DFT results

When AgAu2In6Ni3 (R-3) is calculated with PET-OMat-S (machine-learned potential), the volume is 21 Å³ per atom.
We ran r²SCAN on AlAs6In5 (R3) (remark: without LO-TO splitting) and found that its highest zone-center phonon frequency is 326 cm⁻¹.
When AgAlNiZr (P-3m1) is calculated with GGA-PBEsol, the density of states within about 0.2 eV of the Fermi level is 0.498 states/eV per atom, the shear modulus (Hill average) is 61.08 GPa, the Young's modulus (Hill average) is 159.9 GPa, the elastic constant C11 is 236.5 GPa, the elastic constant C12 is 100.1 GPa and the elastic constant C13 is 88.00 GPa.
When In6LuO2Sc (Fm-3m) is calculated with r²SCAN, the formation energy is -0.4 eV per atom.
We ran HSE on CaRhAl (P-62m) and found that its density of states within about 0.2 eV of the Fermi level is 0.400 states/eV per atom.
When H6IrNaSn (P3m1) is calculated with GGA-PBEsol, the formation energy is -0.1 eV per atom.
In the lab, unstrained BiFeO3 (R3c) shows a volume of 12.40 Å³/atom (10 K, diffraction). When alpha-bismuth ferrite (-1% uniaxial strain along [0001]) is calculated with TM, the volume is 12 Å³ per atom.
We ran PET-OMAD-S (machine-learned potential) on As4GaNSb4 (I-4) (on the lattice of In4GaNAs4) and found that its lowest optical phonon at the zone centre (negative if imaginary) is -30.34 cm⁻¹.